Calculated properties

mTASK gives substitutional Cl on the Se site (next to 3 Cd and 1 Zn) in MgCd₂Zn₃Se₆ (Cm, no. 8) (with 5.56% chlorine) a calculated largest gap near EF of 1.943 eV and a calculated energy gap between occupied and unoccupied states of 0.000 eV.
HSE06+D3(BJ) predicts that I (Cmcm) has a calculated largest gap near EF of 2.029 eV and a calculated energy gap between occupied and unoccupied states of 2.029 eV. As measured, I (Cmce) has a band gap of 1.3 eV.
LAK gives HfS₃ (P2₁/m, no. 11) a calculated largest gap near EF of 1.721 eV and a calculated energy gap between occupied and unoccupied states of 1.721 eV. Experiment gives it an optical gap of 2.8 eV (ZrSe3 type, optical absorption).
r2SCAN0 gives a neutral Sr monovacancy in Sr₂GeO₄ (I4/mmm, no. 139) (supercell of 35 atoms) a calculated largest gap near EF of 4.128 eV, a calculated energy gap between occupied and unoccupied states of 0.913 eV, a total magnetic moment per cell of 2 Bohr magnetons and a largest atomic spin magnetic moment of 0.459 Bohr magnetons.
HSE06 hybrid DFT predicts that Ca₃CoMnO₆ (R3̄c, no. 167) (remark: doubtful) has a calculated largest gap near EF of 3.374 eV. When Ca3CoMnO6 (R-3c) is measured, the band gap is 1.73 eV (film, UV-visible absorption).
r2SCAN meta-GGA gives a neutral Cl vacancy (site 1 of 2) in LiAgPb2Cl6 (R3) (40-atom cell) a calculated largest gap near EF of 1.338 eV and a calculated energy gap between occupied and unoccupied states of 0.666 eV.
HSE06 hybrid DFT gives substitutional Cd on the Al site (site 2 of 2) in ordered Ga₀.₄Al₀.₆P (C2, no. 5) (substitution level 1/9) a calculated largest gap near EF of 2.138 eV and a calculated energy gap between occupied and unoccupied states of 0.000 eV.
HSE06 hybrid DFT predicts that substitutional O on the Br site in a sheet of ScBr₃ (substitution level 1/24) has a calculated largest gap near EF of 4.305 eV and a calculated energy gap between occupied and unoccupied states of 0.000 eV.